Simulation summary

Within LAK, A15 V3Sn (space group Pm-3n) is found to have a N(E) within ~0.2 eV of E_F of 1.125 states/eV per atom.

Within GGA-PBEsol, CdS (space group P63mc) (on the lattice of CdSe) is found to have a calculated smallest valence-to-conduction band gap at the same k-point of 0.788 eV. In experiments on unstrained CdS (hexagonal, P63mc), the band gap is 2.42 eV.

MgHgS2 (space group P-4m2) (+2% biaxial strain in the (001) plane) was studied in GGA-PBEsol, where its electron effective mass m* equals 0.14 m0.

Within GGA-PBEsol, LuScInN3 (space group I4mm) is found to have a ΔE_f of -1.26 eV atom⁻¹.

Within GGA-PBEsol, HfZrTi2N4 (space group P4/mmm) is found to have a resistivity ρ at 300 K of 20.4 μΩ cm.

Ta3TiC2 (space group P3m1) was studied in GGA-PBEsol, where its N(E) within ~0.2 eV of E_F equals 0.593 states/eV per atom, its intraband plasma frequency ω_p (isotropic average) equals 3.228 eV, its basal-plane Drude plasma energy ħω_p equals 3.234 eV, its Drude plasma frequency for light polarized along c equals 3.215 eV, its mean ρ_0 × λ over crystal directions equals 13.91 10⁻¹⁶ Ω m² and its bulk resistivity × MFP, basal plane equals 14.24 10⁻¹⁶ Ω m².

Nb2AlC MAX phase was studied in GGA-PBEsol, where its resistivity ρ at 300 K equals 16.3 μΩ cm. When it is measured, the resistivity is 29.4 μΩ cm (ceramic).

Within LDA, Ga2AlP2As (space group I-4m2) (remark: doubtful) is found to have an electron effective mass m* of 0.13 m0.

Li8SeS3 (space group Pm-3m) was studied in GGA-PBEsol, where its density ρ equals 2.038 g/cm³, its average nearest-neighbor distance ⟨d_NN⟩ equals 2.471 angstrom, its a-axis length equals 5.728 angstrom, its average distance between S and its 8 nearest neighbours equals 2.466 angstrom and its average distance between Se and its 8 nearest neighbours equals 2.523 angstrom.

Within r²SCAN, La3ScN (space group Pm-3m) is found to have a volume of 27.8 A^3/atom.

rock-salt AgCl (space group Fm-3m) was studied in PBE+D3(BJ), where its m_h* (harmonic average over directions) equals 0.703 m0.

CuAu-I GaAlAs2 was studied in HSE06@PBE, where its calculated E_g equals 1.78 eV.

Within GGA-PBE, rock-salt HfC (space group Fm-3m) (+4.5% shear strain between [001] and [110]) (remark: without LO-TO splitting) is found to have a highest optical phonon frequency at Γ of 440 cm-1.

GeSiC2 (space group P-4m2) (-1% uniaxial strain along [001]) was studied in vdW-DF-cx, where its m_h* (harmonic average over directions) equals 0.409 m0, its elastic strain energy equals 0.969 meV per atom and its axial stress under uniaxial loading (tensile positive) equals -2.698 GPa.

Within GGA-PBEsol, perovskite-type LuRh3B (on the lattice of ScRh3B) is found to have a calculated E_g of 0.00 eV.

Within GGA-PBEsol, AgCuAl2 (space group P-6m2) is found to have a Debye temperature from elastic constants of 352.2 K.

Sc2InN3 (space group I4/mmm) (+2.4% uniaxial strain along [001], other dimensions held) was studied in GGA-PBEsol, where its average nearest-neighbor distance ⟨d_NN⟩ equals 2.236 angstrom, its d_min(Sc–first shell) equals 2.225 angstrom and its maximum first-shell bond length around scandium equals 2.362 angstrom.

Within MS2, zinc-blende BSb is found to have a volume of 17.8 A^3/atom.

InCl (space group Cmcm) was studied in HSE06@PBE, where its calculated smallest valence-to-conduction band gap at the same k-point equals 1.529 eV.

hexagonal Li3Sb (space group P63/mmc) was studied in PET-OMAD-S (machine-learned potential) (remark: without LO-TO splitting), where its highest optical phonon frequency at Γ equals 424 cm-1.

Within r²SCAN, hcp Lu (+3% biaxial strain in the (0001) plane) is found to have a lowest ω_opt(Γ) (< 0 if imaginary) of 70.59 cm-1, an ab-plane electron-phonon resistivity at 300 K of 64.30 μΩ cm, a phonon contribution to the c-axis resistivity at 300 K of 29.05 μΩ cm, an electron-phonon interaction constant lambda of 0.558 and an electron MFP at 300 K of 2.631 nm. When unstrained Lu (P63/mmc) is measured, the resistivity is 76.6 μΩ cm (in the basal plane, 295 K, handbook value), the resistivity is 34 μΩ cm (single crystal, along c, at normal temperature) and the electron–phonon coupling constant is 0.31.

Within SCAN, zinc-blende InP is found to have a volume of 25.5 A^3/atom. In experiments on it, the volume is 25.03 Å³/atom (diffraction).

c-BAs (at 2.5 GPa) was studied in GGA-PBEsol, where its bulk modulus B equals 150 GPa. Measurements on BAs (cubic, F-43m) at ambient pressure find a bulk modulus of 142 GPa (single crystal).

Within GGA-PBEsol, PtAgCu2 (space group I-4m2) is found to have an elastic stiffness c13 of 160.1 GPa, an elastic stiffness c33 of 225.1 GPa, an elastic stiffness c44 of 62.66 GPa, an intraband plasma frequency ω_p (isotropic average) of 6.575 eV, a basal-plane Drude plasma energy ħω_p of 6.546 eV and a Drude plasma frequency for light polarized along c of 6.632 eV.